Simulation summary

In3Ga3S2Se4 (Cm) by DFT (LDA) => electron effective mass 0.09 electron masses
hexagonal TiSiC2 (#186), +3% uniaxial strain along [0001] by PET-OMat-S (machine-learned potential) => energy relative to the unstrained cell 10.22 meV/atom, uniaxial stress, positive in tension 9.050 GPa
monoclinic Pb7GeO8 (#8) by rev-vdW-DF2 => density 9.229 g/cm³, mean distance to the nearest neighbour 2.189 Å, lattice constant a 5.095 Å, lattice constant b 4.932 Å, lattice constant c 23.65 Å, β of the conventional cell 90.52 °
Bi3Se4Br (C2/m), +1.6% uniaxial strain along [010] by GFN1-xTB (tight binding) => volume 25.2 Å³ per atom
millerite (nickel monosulfide) (#160) by DFT-r2SCAN => volume 13.6 Å³ per atom; vs measured: volume 14.02 Å³/atom (diffraction)
orthorhombic Ga2Al2Sb3As (#42) by PET-OMat-S (machine-learned potential) => formation energy -0.20 eV per atom
SnSiO4 (P-3m1) by WC => calculated smallest direct gap 1.291 eV
orthorhombic cadmium antimonide (CdSb) (#61), -1.5% biaxial strain in the (001) plane by PBE+D3 => volume 28.9 Å³ per atom; vs measured: unstrained CdSb (Pbca): volume 28.46 Å³/atom (diffraction)
rutile magnesium fluoride (#136), at 5 GPa by DFT-r2SCAN => lattice constant a 4.537 Å, lattice constant c 3.000 Å, density 3.351 g/cm³, mean distance to the nearest neighbour 1.939 Å, shortest distance from Mg to its first shell of neighbours 1.939 Å, longest distance from Mg to its first shell of neighbours 1.965 Å; vs measured: MgF2 (P42/mnm) at ambient pressure: density 3.18 g/cm³ (Irtran 1); MgF2 (sellaite, rutile type, P42/mnm) at ambient pressure: a = 4.621, c = 3.05 Å (291 K, X-ray diffraction)
cubic BaLaNi2S6 (#225) by PET-OMat-S (machine-learned potential) (remark: without LO-TO splitting) => highest zone-center phonon 362 cm⁻¹
hexagonal ordered Si0.5Sn0.5 (#186) by DFT (LDA) => transverse speed of sound in a polycrystal 2.925 km/s, elastic Debye temperature 324.6 K
orthorhombic Nb6SiC2N3 (#38), +1.6% uniaxial strain along [001] by LAK => calculated band gap 0.00 eV